Calculated properties

Experimentally, CaF2 (Fm-3m) has a band gap of 11.8 eV. At the LDA level, fluorite CaF2 shows a computed VBM–CBM gap of 7.43 eV.

In experiments on ZnTe (phase not stated), the band gap is 2.26 eV (300 K, direct; zincblende and wurtzite not distinguished). According to HSEsol, rock-salt ZnTe has a computed VBM–CBM gap of 0.00 eV.